Calculated properties

compound	symmetry	system	lab value	functional	result
Mo8CrW	P-1, no. 2	-	-	DFT-HSE06	calculated E_gap 0.00 eV
Ti2TaSn	Ama2	-	-	DFT-r2SCAN	near-Fermi-level density of states (DOS, window half-width ≈ 0.2 eV) 1.377 states/eV per atom
Ta2VN3	Cm, no. 8	-	-	PET-OMAD-S (machine-learned potential)	isotropic shear modulus μ (Hill approximation) 213.5 GPa; E_VRH 521.5 GPa; ν_VRH 0.222; longitudinal sound speed in the polycrystalline material 6.874 km s⁻¹; polycrystalline shear wave velocity 4.111 km s⁻¹; elastic Debye temperature θ_D 629.4 K
orthorhombic SnS	Pnma, no. 62	-1.2% biaxial strain in the (010) plane	unstrained SnS (orthorhombic layered, Pnma): band gap 1.15 eV (80 K, optical absorption)	B1WC	calculated E_gap 1.51 eV